First-principles data

r2SCAN run on Mg5Hf3 (space group P4/mmm, No. 123) finished: magnetic moment = 0.00 μB/atom
r2SCAN run on ScCuSn(20-23) surface (space group P63mc, No. 186) finished: surface energy = 1.47 J/m2
r2SCAN run on Al32O (space group P-43m, No. 215), no spin finished: density = 2.80 g/cm³, states at Fermi level = 0.33 per eV per atom
HSE06+D3 run on BaHgO2 (space group R-3m, No. 166) finished: calculated band gap = 3.98 eV
r2SCAN run on Pt2Mo-type VNi2 (space group Immm, No. 71) finished: volume = 11.1 Å³/atom [measured: volume 11.57 Å³/atom (diffraction)]
r2SCAN+rVV10 run on CdGa4Bi4S(11-20) surface (space group R3m, No. 160) finished: ionization potential = 4.51 eV
DD-RSH-CAM with spin-orbit coupling run on RbV3O8 (space group P21/m, No. 11) finished: calculated excess of the least direct gap over the band gap by DD-RSH-CAM = 0.17 eV
RPBE run on Sr2Pt5Cu5 (space group Cmmm), slab: large (remark: +0.41 eV on another face) finished: adsorption energy of O less that of CO by RPBE = 1.447 eV
r2SCAN run on ZrAl3-type Pd3In finished: density = 11.28 g/cm³, energy above competing phases = -23 meV/atom, cohesive energy = 4.18 eV/atom, states at Fermi level = 0.19 per eV per atom
r2SCAN run on La2HgO2S2 (space group P42/nmc), (104) surface finished: ionization potential = 4.98 eV
r2SCAN run on NaCuTiS3 (space group Pnma, No. 62) finished: bulk modulus = 47 GPa
the study of a defect (r2SCAN, against HSE06's band edges) run on triclinic CaSi2O5, Mg in an interstitial position (Mg_i) finished: defect's formation energy in mid-gap, under the growth that favours it = 3.49 eV, interstitial's formation energy in mid-gap, from its element = 1.53 eV
r2SCAN+rVV10 run on La3Mg7In4 (space group Immm, No. 71) finished: volume = 26.2 Å³/atom
PBEsol run on Li2IrIn (space group F-43m), neutral In vacancy, In-rich finished: formation energy = 2.06 eV
r2SCAN+rVV10 run on HoBiS3 (space group R3c, No. 161) finished: energy of the cheapest swap of two unlike atoms = 0.11 eV
r2SCAN+rVV10 run on SrCu2Ga (space group R-3m, No. 166) finished: magnetic moment = 0.00 μB/atom